## LiCs2Sb(010) surface (Cmcm), 13.1 Å film
HISS results
computed energy gap: 0.46 eV

## Ba2GeO2Te2 (P21/m), (010) surface, 12.8 Å film
DFT-PBEsol results
computed energy gap: 1.35 eV

## rutile MgF2(110) surface, 13.1 Å film
r2SCAN+D4 results
computed energy gap: 6.97 eV
expt.: bulk MgF2 (P42/mnm): optical gap = 11.8 eV (single crystal)

## ZnAgSrSi2 (I-4m2)
DFT-HSE06 results
computed energy gap: 0.00 eV

## Cu2RhSc3(10-10) surface (P-3m1), 3.9 Å film
DFT-r2SCAN results
computed energy gap: 0.00 eV

## ZrHf2Cu6As6 (P-31m)
SG4 results
computed energy gap: 0.00 eV

## ZrB12(001) surface (Fm-3m), 3.7 Å film
sX-LDA results
computed energy gap: 0.00 eV
expt.: bulk ZrB12 (Fm-3m): band gap = 0 eV (a metal, no gap)

## CoRh2Se6, slab cut parallel to the (100) plane, about 9 Å thick (on the ordered crystal's own axes)
HSEsol+SOC results
computed energy gap: 0.00 eV